According to evGW0, GeSiSe$_{3}$ (#14) has a calculated band gap of 2.71 eV.
At the r2SCAN level, Ho2RuIr3 (P63/mmc) shows a volume of 17.6 Å³/atom.
According to HSE06, chalcopyrite copper aluminum telluride has a calculated band gap of 2.21 eV. When it is measured, the band gap is 2.06 eV.
At the r2SCAN level, LuRh$_{7}$ (#225) shows a shear modulus of 125 GPa and a Young's modulus of 319 GPa.
According to r2SCAN, ThCr2Si2-type BaPd$_{2}$As$_{2}$ (#139) has a volume of 21.3 Å³/atom.
According to r²SCAN+U ΔSCF, scaled to measurement, GdScGe$_{2}$O$_{7}$ (#5) has an estimated energy of Ce³⁺'s lowest 4f-5d absorption of 3.53 eV.
According to r2SCAN, the MoRh$_{16}$Pt$_{7}$ (110) surface (#8) has a surface energy of 2.45 J/m2.
At the r2SCAN level, ditantalum boride (#140) shows a volume of 13.6 Å³/atom. In experiments on it, the volume is 13.56 Å³/atom (diffraction).